Calculated properties

We ran HSE06@PBE on Ca₂NH (dicalcium nitride hydride) (P-3m1) (in the unit cell of Ca₂NF) and found that its computed energy band gap is 2.79 eV.
When alpha-PbO2-type titanium(IV) oxide is calculated with GW (G0W0 from PBE), the computed energy band gap is 4.07 eV. In the lab, TiO2 (Pbcn) shows a band gap of 3.18 eV (powder, nanostructure, valence-loss EELS and UV-VIS diffuse reflectance).
We ran HSE06@PBE on K3TaNb2O9 (P4/mmm) and found that its computed energy band gap is 3.44 eV.
When YF₃ (yttrium(III) fluoride) (Pnma) (+4.5% (001) biaxial strain) is calculated with PBE, the computed energy band gap is 7.56 eV.
When HfS2 (P63mc) is calculated with HSE06, the computed energy band gap is 1.74 eV. As measured, HfS2 (CdI2-type layered hexagonal, P-3m1) has a band gap of 2.01 eV (single crystal, 300 K, optical absorption).
We ran optB86b-vdW on chalcopyrite SnMgP₂ and found that its computed energy band gap is 1.31 eV.
When W2MoReS8 (Pmm2) (+0.75% uniaxial strain along [100]) is calculated with GFN1-xTB (tight binding) (remark: doubtful: it relaxed to a cell whose proportions differ from the given one's by over 8%), the computed energy band gap is 0.00 eV.
When CuPt-ordered In₂PAs is calculated with PBE (remark: doubtful: so small a gap may close between the k-points), the computed energy band gap is 0.07 eV.
When Co₄NbTa (R-3m) is calculated with LDA, the computed energy band gap is 0.00 eV.
When Ni2AsSb (P-6m2) (at 2 GPa) is calculated with optB88-vdW, the computed energy band gap is 0.00 eV.
When Ti₂BiKO₆ (P4/mmm) is calculated with GW (G0W0 from PBEsol), the computed energy band gap is 3.33 eV. Experimentally, K0.5Bi0.5TiO3 (alloy, P4mm) has an optical gap of 3.01 eV (ceramic, direct, UV-visible).
When Sn₃HfSe₈ (P1) is calculated with PBE, the computed energy band gap is 0.00 eV.
When SnPbBa₂O₆ (C2/m) is calculated with PBE, the computed energy band gap is 0.34 eV.
We ran LDA on TiZrHf₂S₈ (Pmm2) (at 4.5 GPa) and found that its computed energy band gap is 0.30 eV.
We ran GW (G0W0 from PBE) on K₂PtH₆ (potassium hexahydridoplatinate(IV)) (Fm-3m) and found that its computed energy band gap is 6.43 eV.
When WZ aluminium arsenide (in the unit cell of GaAs) is calculated with HSE06, the computed energy band gap is 2.39 eV. In the lab, unstrained AlAs (F-43m) shows a band gap of 2.16 eV.
We ran rev-vdW-DF2 on WMoTe4 (Cm) (-1.6% uniaxial strain along [010]) and found that its computed energy band gap is 0.84 eV.
When ZrTiO4 (Pmmm) is calculated with HSE06, the computed energy band gap is 3.39 eV. Measurements on ZrTiO4 (alloy, Pbcn) find a band gap of 3.65 eV (diffuse reflectance at room temperature).
We ran HSE06 on HfTiO4 (Pmmm) (+6.75% shear strain between [100] and [001]) and found that its computed energy band gap is 3.32 eV. As measured, HfTiO4 (orthorhombic, Pbcn) has an optical gap of 3.42 eV (film, annealed, indirect allowed transition, XPS Hf:Ti 0.38:0.62, optical absorption).
We ran HSEsol on CuTe₂I (P2₁/c) and found that its computed energy band gap is 1.42 eV. Experimentally, it has an optical gap of 1.2 eV (single crystal, 298 K, spectral reflectance).
We ran HSE03 on Cu4ClI3 (Cm) (at 0.5 GPa) and found that its computed energy band gap is 2.10 eV.
When W2SeTe3 (P-3m1) (at 2 GPa) is calculated with LDA, the computed energy band gap is 0.40 eV.
When VBiSe₄ (P-6m2) (+1.5% (0001) biaxial strain) is calculated with HSE06, the computed energy band gap is 0.00 eV.
We ran HSE06@PBE on 3C-SiC (F-43m) (+0.5% biaxial strain in the (001) plane) and found that its computed energy band gap is 2.20 eV. In the lab, unstrained SiC (β (cubic, diamond-type), F-43m) shows a band gap of 2.2 eV.
When Ni₃Pt₃FeCr (P-4m2) is calculated with PBEsol, the computed energy band gap is 0.00 eV.
We ran HSE06@PBE on Zn₅Mg₃O₈ (P3m1) and found that its computed energy band gap is 3.14 eV.
We ran PBE on CuSrBaO₃ (C2/m) (C2/m configuration, 56% heteroatomic pairs) and found that its computed energy band gap is 0.00 eV.
We ran HSE06@PBE on Zr₂SnBaO₆ (P4/mmm) and found that its computed energy band gap is 4.25 eV.
We ran HSE06@PBE on AlGaN₂ (P3m1) (under uniaxial strain of +1% in the [0001] direction) and found that its computed energy band gap is 3.97 eV.
When Sn₂PbBaO₆ (P4/mmm) (strained +3.6% in shear between [100] and [001]) is calculated with HSE06@PBE, the computed energy band gap is 2.85 eV.
When LiMg2Pd (Fm-3m) is calculated with WC, the computed energy band gap is 0.00 eV.
We ran revPBE on Nb₃N₅ (Cmcm) and found that its computed energy band gap is 0.76 eV.